Calculated properties

According to SCAN+rVV10, ordered Mg0.75Zn0.25O (space group No. 47) (at a pressure of 4 GPa) has a mean atomic volume of 9.1 Å³ per atom.
According to PBEsol, CTiV (space group No. 164) (periodic 4/4 multilayer) has a mean atomic volume of 11.7 Å³ per atom.
According to PBEsol, ZrO2 (space group No. 29) ((010) biaxial strain, ε = -0.5%) has a mean atomic volume of 11.1 Å³ per atom. In the lab, unstrained ZrO2 (Pca21) shows a volume of 11.28 Å³/atom (diffraction).
At the N12 level, Ni3PtAl4 (space group No. 47) shows a mean atomic volume of 12.3 Å³ per atom.
According to PBEsol, InMoO4F (space group C2/m) has a mean atomic volume of 17.5 Å³ per atom.
According to SevenNet-0 (machine-learned potential), WCo2 (space group No. 227) has a mean atomic volume of 12.2 Å³ per atom.
According to r²SCAN, rutile SnO2 (space group No. 136) has a mean atomic volume of 12.1 Å³ per atom. When SnO2 (P42/mnm) is measured, the volume is 11.91 Å³/atom (diffraction).
At the r²SCAN level, HfNb2 (space group No. 189) shows a mean atomic volume of 19.7 Å³ per atom.
According to LDA, Hf2InN2 (space group No. 10) has a mean atomic volume of 15.4 Å³ per atom.
According to PBEsol, ordered Ga0.75Al0.25P0.25As0.75 (space group No. 160) has a mean atomic volume of 22.1 Å³ per atom.
At the PBEsol level, RuIrGeSi (space group No. 65) shows a mean atomic volume of 13.4 Å³ per atom.
According to HSE06, SrSbNO2 (space group Ima2) has a mean atomic volume of 13.0 Å³ per atom.
At the LAK level, Ru2InSn (space group No. 123) shows a mean atomic volume of 17.1 Å³ per atom.
According to AM05, D022 VAl3 has a mean atomic volume of 14.4 Å³ per atom.
At the r²SCAN level, ZrTi5Sn2 (space group I4/mmm) shows a mean atomic volume of 18.7 Å³ per atom.
According to PET-OMat-S (machine-learned potential), La3YS8 (space group No. 1) has a mean atomic volume of 25.7 Å³ per atom.